Simulation summary

Calculations on V2O5 [Cm] with r²SCAN+rVV10 yield a ρ_calc of 3.41 g/cc, a signed distance to the hull of all other phases (positive above) of 51 meV per atom and an atomization energy per atom of 5.87 eV atom⁻¹. When V2O5 (Pmmn) is measured, the cohesive energy is 5.6292 eV per atom (0 K). When V2O5 (shcherbinaite, Pmmn) is measured, the density is 3.36 g/cm³ (synthetic).
Calculations on SrSn₃Se₄ [Pm-3m, no. 221] with r²SCAN+rVV10 yield a shear modulus μ of 29 GPa and a Young's modulus of 73 GPa.
With r2SCAN, we obtain for Au₂HfO₅ [I4₁/amd, no. 141] a cell volume per atom of 12 Å3/atom.
Calculations on SbAs [C2/m] with r²SCAN+rVV10 yield a cell volume per atom of 27 Å3/atom. When SbAs (R-3m) is measured, the volume is 25.35 Å³/atom (diffraction).